DFT results

crystal; space group; system; method; remark; result; lab value
Al5P4As; R3m; -; GFN1-xTB (tight binding); -; softest optical mode frequency at q = 0 (negative if unstable) 51.12 1/cm; -
hcp Ru; -; at 2.5 GPa; DFT-PBEsol; -; volume per atom 13.2 A^3/atom; Ru (P63/mmc) at ambient pressure: volume = 13.55 Å³/atom (diffraction)
Nb3Mo3Al2; R32; -; revPBE; -; calculated VBM–CBM gap 0.00 eV; -
CdZn7S6Te2; P3m1; -; PET-OMAD-S (machine-learned potential); -; ΔEf -0.64 eV atom⁻¹; -
ScInN2; P-6m2; +1.2% uniaxial strain along [0001]; DFT-PBEsol; -; "length of lattice vector a 3.711 Å; unit-cell parameter c 4.702 Å; density 5.561 g/cm³; average nearest-neighbor distance 2.142 Å; shortest In nearest-neighbour distance 2.142 Å; longest In–neighbour distance in the first coordination sphere 2.351 Å"; -
BaCdAsF; P4/nmm; +1% uniaxial strain along [001]; DFT-r2SCAN; -; conduction-band effective mass 0.26 m₀; -
BaSnTe2; R-3m; -; revPBE; -; conduction-band effective mass 0.22 m₀; -
CuIn2; P-3m1; -; DFT-PBEsol; -; "N(E) within ~0.2 eV of EF 0.331 states/eV per atom; average vF 11.16 10⁵ m/s"; -
VPb3; Pm-3n; -; DFT-PBEsol; -; "N(E) within ~0.2 eV of EF 0.861 states/eV per atom; spin polarization near the Fermi level 25.10 %; largest local spin magnetic moment μ_spin 2.507 μB"; -
PbS; P63/mmc; -; WC; -; direction-averaged hole mass mh (harmonic mean) 0.277 m₀; PbS (Fm-3m): hole mass = 0.1 m_e
Pt3Cu; Pmmm; -; WC; -; calculated VBM–CBM gap 0.00 eV; -
Sr2V4O9F2; C2/m; -; PBE+U; -; largest local spin magnetic moment μ_spin 1.020 μB; -
InGaO3; Cm; +2% uniaxial strain along [010]; DFT-PBE; -; volume per atom 12.8 A^3/atom; unstrained InGaO3 (P63/mmc): volume = 11.42 Å³/atom (diffraction)
IrCo; R-3m; -2.25% biaxial strain in the (0001) plane; DFT-PBE; not the ground state; magnetic moment 0.82 Bohr magnetons per atom; -
Ti6PtPd; P4/mmm; -; RPBE; -; calculated VBM–CBM gap 0.00 eV; -
Fe3CoPt4Ni4; Pmm2; +2% uniaxial strain along [100]; EAM (force field); -; volume per atom 12.0 A^3/atom; -